Simulation summary

According to r2SCAN, the point defect Sc_Y in CuY2Mg3 (R-3m) (substituted fraction x = 1/8) has an a of 5.829 Å, a length of lattice vector c of 14.03 Å, an average distance from the impurity site to the 16 nearest atoms of 3.411 Å and a ΔV_atom/V_atom of -1.388 %.
At the r2SCAN level, MoTa5N6 (P31m) shows an a of 5.193 Å and a length of lattice vector c of 5.790 Å.
At the r2SCAN+D3(BJ) level, the point defect Br_S (site 4 of 4) in Sn3ZrS8 (P-3m1) (substituted fraction x = 1/24) shows an a of 3.676 Å, a length of lattice vector c of 23.81 Å, an average distance from the impurity site to the 3 nearest atoms of 2.864 Å and a ΔV_atom/V_atom of 1.557 %.
When VRuSb (F-43m) is measured, a = 6.065 Å (experimental value quoted from Evers et al.). At the r2SCAN level, half-Heusler VRuSb (F-43m) shows an a of 6.007 Å, a theoretical density of 8.388 g cm⁻³, an average distance from each atom to its closest neighbor of 2.601 Å and a minimum distance between any two atoms of 2.601 Å.
According to r2SCAN, GaZnIr2 (P4/mmm) has an a of 3.009 Å, a length of lattice vector c of 6.022 Å, a theoretical density of 15.83 g cm⁻³, an average distance from each atom to its closest neighbor of 2.599 Å and a minimum distance between any two atoms of 2.592 Å.
At the r2SCAN level, MoTa3C2 (P3m1) shows an a of 3.105 Å and a length of lattice vector c of 9.702 Å.
At the r2SCAN level, the point defect Se_Bi in BiAgMg (P4/nmm) (substituted fraction x = 1/8) shows an a of 4.370 Å, a length of lattice vector c of 7.261 Å, an average distance from the impurity site to the 9 nearest atoms of 3.147 Å and a ΔV_atom/V_atom of -1.796 %.
In experiments on Mn2BaGe2 (I4/mmm), a = 4.473, c = 10.98 Å (270 K, neutron powder diffraction). According to PBEsol, Mn2BaGe2 (I4/mmm) has an a of 4.026 Å and a length of lattice vector c of 12.43 Å.
According to r2SCAN, the point defect Cu_Hg (next to 2 Se and 2 Te) in Hg3MgSe2Te2 (Pmm2) (substituted fraction x = 1/12) has an a of 4.454 Å, a cell length b of 4.426 Å, a length of lattice vector c of 12.57 Å, an average distance from the impurity site to the 4 nearest atoms of 2.499 Å and a ΔV_atom/V_atom of -2.425 %.
In the lab, HgBaSe2 (Pmc21) shows a = 4.358, b = 14.881, c = 7.59 Å (153 K, diffraction, on the paper's own axes). At the r2SCAN level, HgBaSe2 (Pmc2_1) shows an a of 4.408 Å, a cell length b of 15.04 Å and a length of lattice vector c of 7.677 Å.
Experimentally, Sr2Nb2O7 (Cmc21) has a density of 5.206 g/cm³ (from XRD lattice parameters). According to HSE06, strontium pyroniobate (C2/m) has an a of 6.942 Å, a cell length b of 10.26 Å, a length of lattice vector c of 5.615 Å, a theoretical density of 4.018 g cm⁻³, an average distance from each atom to its closest neighbor of 1.956 Å and a β (conventional cell) of 102.1 °.
At the r2SCAN level, Ga5PdLa (P4/mmm) shows an a of 4.442 Å and a length of lattice vector c of 7.041 Å.